Computed values

Q: What does PBEsol give for SrPbHf2O6 (Amm2, no. 38) (-1.6% [010] uniaxial strain)?
A: The calculated smallest direct gap is 3.497 eV.

Task: estimate the PBEsol result for rhombohedral CsGeCl3.
Answer: calculated smallest direct gap 1.956 eV

Task: estimate the LDA result for alpha-PbO.
Answer: calculated smallest direct gap 2.156 eV
Experimentally, it has a smallest direct gap of 2.84 eV (300 K, optical absorption).

Q: What does GW (G0W0 from PBE) give for Ca2TiSnO6 (Fm-3m)?
A: The calculated smallest direct gap is 5.221 eV.